Calculated properties

Ba3PbTa2O9 in P-3m1, no. 164 / PBEsol / hole mass (harmonic mean over directions) 0.534 m_e
NaMg in Pmmn, no. 59 / PBEsol (remark: without LO-TO splitting) / highest zone-center phonon 202 cm⁻¹
ZrVSi2 in Pmmm, no. 47 / PBEsol / formation energy -0.4 eV per atom
HfVN2 in Pmmm, no. 47, -2.25% isotropic strain within the (001) plane / PBE / volume 10 Å³ per atom
antiperovskite Ca3GeN / PBE / Drude plasma energy (mean over directions) 2.798 eV / resistivity times mean free path, ρλ (mean over directions) 19.19 10⁻¹⁶ Ω m² / Poisson's ratio (Hill average) 0.223 / longitudinal speed of sound in a polycrystal 5.880 km/s / transverse speed of sound in a polycrystal 3.509 km/s / elastic Debye temperature 410.0 K
gamma-TaNO / r²SCAN / calculated smallest direct gap 2.853 eV; vs observed: smallest direct gap 2.59 eV (powder, optical)
MnFe2PdNi12 in R-3m, no. 166 / r²SCAN / volume 11 Å³ per atom
TiGe in F-43m, no. 216 / PBEsol / volume 24 Å³ per atom
VSnS4 in P2/m, +0.8% uniaxial strain along [001] / LDA / density of states within about 0.2 eV of the Fermi level 0.461 states/eV per atom / spin polarisation near the Fermi level 33.51 % / largest spin moment on one atom 0.710 μB / energy relative to the unstrained cell 0.559 meV/atom / uniaxial stress, positive in tension 1.096 GPa
AlN, atomically thin sheet / PBE0@PBE / ionization energy 6.6 eV
Tl3ClBr2 in P-6m2, no. 187, +2.4% isotropic strain within the (0001) plane / rSCAN / electron effective mass 0.30 electron masses
L10 VIr in P4/mmm, no. 123, +1.5% isotropic strain within the (001) plane / PET-OMat-S (machine-learned potential) / volume 14 Å³ per atom; vs observed: unstrained VIr (P4/mmm): volume 13.79 Å³/atom (diffraction)
wurtzite ZnTe / optB88-vdW / shear modulus (Hill average) 21.37 GPa / Young's modulus (Hill average) 55.17 GPa / elastic constant C11 74.73 GPa / elastic constant C12 32.11 GPa / elastic constant C13 23.51 GPa; vs observed: ZnTe (F-43m): shear modulus 23.5 GPa, Young's modulus 60 GPa (polycrystal, 298 K)
InGa5Al2Te8 in P3m1, no. 156 / PBE+D3(BJ) / density 5.207 g/cm³ / mean distance to the nearest neighbour 2.602 Å / lattice constant a 4.101 Å / lattice constant c 33.68 Å / mean distance from the Te site to its 3 nearest neighbours 2.703 Å
BaPbTi2O6 in P4mm, no. 99 / PBEsol / volume 12 Å³ per atom
SnGeS2 in Pmc21, no. 26 / GW (G₀W₀@PBE) / calculated band gap 1.2 eV